{"compound": "Sn2In3Pd3", "space_group": "R3m, #160", "method": "PET-OMat-S (machine-learned potential)", "remark": "without LO-TO splitting", "highest-frequency Γ mode without LO–TO splitting [cm-1]": 162}
{"compound": "ZnGeN2", "space_group": "R3m", "method": "PET-OMat-S (machine-learned potential)", "remark": "without LO-TO splitting", "highest-frequency Γ mode without LO–TO splitting [cm-1]": 734, "experiment": "ZnGeN2 (Pna21): highest zone-centre phonon 785.9 cm⁻¹ (single crystal, polarized micro-Raman)"}
{"compound": "alpha′-InAg3", "system": "at 15 GPa", "method": "CHGNet 0.3.0 (machine-learned potential)", "remark": "without LO-TO splitting", "highest-frequency Γ mode without LO–TO splitting [cm-1]": 190}
{"compound": "ordered Mg0.5Zn0.5O", "space_group": "P3m1, #156", "system": "+2.4% biaxial strain in the (0001) plane, other dimensions held", "method": "DFT-PBE", "remark": "without LO-TO splitting", "highest-frequency Γ mode without LO–TO splitting [cm-1]": 488}
{"compound": "HfSiC2", "space_group": "P63mc", "system": "+1.5% biaxial strain in the (0001) plane", "method": "DFT-PBE", "remark": "without LO-TO splitting", "highest-frequency Γ mode without LO–TO splitting [cm-1]": 792}
{"compound": "Al3SbAs2", "space_group": "P3m1, #156", "method": "PET-OMAD-S+D3(BJ) (machine-learned potential)", "remark": "without LO-TO splitting", "highest-frequency Γ mode without LO–TO splitting [cm-1]": 377}
{"compound": "MoO3", "space_group": "Pm-3m, #221", "method": "DFT-PBE", "remark": "without LO-TO splitting", "highest-frequency Γ mode without LO–TO splitting [cm-1]": 517, "experiment": "MoO3 (α, orthorhombic, Pnma): highest zone-centre phonon 995 cm⁻¹ (powder, Raman-active modes only, Raman scattering)"}
{"compound": "Nb2W", "space_group": "Fmmm, #69", "method": "DFT-PBEsol", "remark": "without LO-TO splitting", "highest-frequency Γ mode without LO–TO splitting [cm-1]": 211}
{"compound": "Sn2CuAg", "space_group": "P-3m1, #164", "method": "SevenNet-0 (machine-learned potential)", "remark": "without LO-TO splitting", "highest-frequency Γ mode without LO–TO splitting [cm-1]": 170}
{"compound": "NiCoFeCr", "space_group": "Pmm2, #25", "method": "MACE-MPA-0 (machine-learned potential)", "remark": "without LO-TO splitting", "highest-frequency Γ mode without LO–TO splitting [cm-1]": 238}
{"compound": "B20 CoGe", "space_group": "P2_13, #198", "system": "at 8 GPa", "method": "DFT-PBEsol", "remark": "without LO-TO splitting", "highest-frequency Γ mode without LO–TO splitting [cm-1]": 318}
{"compound": "TaNb2C3", "space_group": "Immm", "system": "-2% biaxial strain in the (001) plane", "method": "DFT-r2SCAN", "remark": "without LO-TO splitting", "highest-frequency Γ mode without LO–TO splitting [cm-1]": 630}
{"compound": "TaNbS5", "space_group": "P2/m", "method": "MACE-MPA-0 (machine-learned potential)", "remark": "without LO-TO splitting", "highest-frequency Γ mode without LO–TO splitting [cm-1]": 396}
{"compound": "AlGa3P3Sb", "space_group": "Pmm2, #25", "method": "PET-OMAD-S (machine-learned potential)", "remark": "without LO-TO splitting", "highest-frequency Γ mode without LO–TO splitting [cm-1]": 411}
{"compound": "Ca2PI", "space_group": "R-3m, #166", "system": "+2.4% uniaxial strain along [11-20]", "method": "DFT-PBE", "remark": "without LO-TO splitting", "highest-frequency Γ mode without LO–TO splitting [cm-1]": 249}
{"compound": "Mo4Ti3", "space_group": "C2/m, #12", "method": "PET-OMAD-S (machine-learned potential)", "remark": "without LO-TO splitting", "highest-frequency Γ mode without LO–TO splitting [cm-1]": 274}
{"compound": "ZrSi7C8", "space_group": "Pm", "method": "DFT-r2SCAN", "remark": "without LO-TO splitting", "highest-frequency Γ mode without LO–TO splitting [cm-1]": 899}
{"compound": "rock-salt TiN", "method": "DFT (LDA)", "remark": "without LO-TO splitting", "highest-frequency Γ mode without LO–TO splitting [cm-1]": 552}
{"compound": "anatase HfO2", "method": "MACE-MPA-0+D3(BJ) (machine-learned potential)", "remark": "without LO-TO splitting", "highest-frequency Γ mode without LO–TO splitting [cm-1]": 581, "experiment": "HfO2 (P21/c): highest zone-centre phonon 773 cm⁻¹ (Raman scattering)"}
{"compound": "Al2InAs3", "space_group": "I-4m2, #119", "system": "on the lattice of InAl2Sb3", "method": "DFT-PBEsol", "remark": "without LO-TO splitting", "highest-frequency Γ mode without LO–TO splitting [cm-1]": 290}
{"compound": "ScB3N4", "space_group": "P3m1, #156", "method": "DFT-PBEsol", "remark": "without LO-TO splitting", "highest-frequency Γ mode without LO–TO splitting [cm-1]": 1133}
{"compound": "ZnRhY2", "space_group": "P4/mmm, #123", "system": "-1.5% biaxial strain in the (001) plane", "method": "MACE-MPA-0 (machine-learned potential)", "remark": "without LO-TO splitting", "highest-frequency Γ mode without LO–TO splitting [cm-1]": 146}
{"compound": "Si2GeSn", "space_group": "Pmm2", "method": "PET-MAD-S 1.6 (machine-learned potential)", "remark": "without LO-TO splitting", "highest-frequency Γ mode without LO–TO splitting [cm-1]": 453}
{"compound": "4H-SiC", "system": "-1.5% biaxial strain in the (0001) plane", "method": "DFT-PBE", "remark": "without LO-TO splitting", "highest-frequency Γ mode without LO–TO splitting [cm-1]": 910, "experiment": "unstrained SiC (3C (zinc blende), F-43m): highest zone-centre phonon 797.5 cm⁻¹ (292 K, FTIR reflectance)"}